Calculated properties

| Crystal | Space group | System | Method | Atomic volume [Å^3/atom] | expt. |
|---|---|---|---|---|---|
| Ag2LaCu | F-43m | - | LAK | 23.3 | - |
| YCo4Ga | F-43m | uniaxial [001] strain of -2% | rMS-RPBEl | 13.7 | - |
| VCo | Pm-3m | - | BLYP | 12.6 | - |
| Cd2HgZn2S5 | R3m | - | PET-OMAD-S+D3(BJ) (machine-learned potential) | 21.9 | - |
| ordered Mg0.25Hg0.75S | C2/m | - | PBEsol | 20.7 | - |
| Cu5SbTe2 | I4/mmm | - | LDA | 18.0 | - |
| ordered ZnGe0.5Si0.5Sb2 | I-4 | - | r²SCAN | 28.0 | - |
| Zn2Si | Fm-3m | - | r²SCAN | 16.6 | - |
| SbAlB2P4 | Pm | - | r2SCAN+SOC | 16.7 | - |
| TaNb2B6 | R-3m | - | rSCAN | 9.2 | - |
| SiGe2 | Cm | - | PBEsol | 21.8 | - |
| MgAu2SnSSe3 | Cm | - | ωB97X | 27.0 | - |
| CaAgCuSi2 | I-4m2 | at 1.5 GPa | r²SCAN | 17.3 | - |
| Heusler ScPd2Sn | - | - | OFR2 | 17.2 | volume 17.19 Å³/atom (diffraction) |
| ordered Cd0.75Zn0.25O | P-43m | - | PBEsol | 14.9 | - |
| CaSe3 | Cmcm | - | r2SCAN+rVV10 | 26.4 | - |
| La2MgZnN | P4/mmm | pressurized to 3 GPa | LDA | 20.5 | - |
| Ba2AuSb | Fm-3m | - | LDA | 32.4 | - |
| silver antimonate | C2/m | - | LDA | 13.7 | AgSbO3 (Fd-3m): volume 13.44 Å³/atom (298 K, diffraction) |
| ZnPd2Cu | Fm-3m | -0.8% biaxial strain in the (110) plane | HSE03 | 13.7 | - |
| GaB2P3 | P3m1 | - | PET-MAD-S 1.6 (machine-learned potential) | 14.3 | - |
| MoRu2Ni | P-6m2 | at 6 GPa | vdW-DF-cx | 13.1 | - |
| SnZn3Te4 | P-43m | - | mBEEF | 32.9 | - |
| ordered Cd0.25Zn0.75Se | R3m | (11-20)-plane biaxial strain: -1.2% | PBEsol | 23.4 | - |
| Pt4Cu3 | R3 | - | SevenNet-0 (machine-learned potential) | 14.1 | - |
| ordered In0.5Al0.5Sb | P-4m2 | - | LAK | 34.0 | - |
| Ca4NPTe | Cmcm | - | r²SCAN | 24.1 | - |
| Ti3Ir2PdGaAl2 | Amm2 | - | r²SCAN | 15.2 | - |
| B4P3Sb | P3m1 | uniaxial [1-100] strain of -0.5% | BEEF-vdW | 13.3 | - |
| ordered ZrSSe0.5Te0.5 | P3m1 | - | rVV10 | 25.7 | - |
| Rb2LiAgThO4 | Cm | - | MACE-MPA-0 (machine-learned potential) | 18.6 | - |
| LaTi2Al4 | I4/mmm | - | PBEsol | 18.6 | - |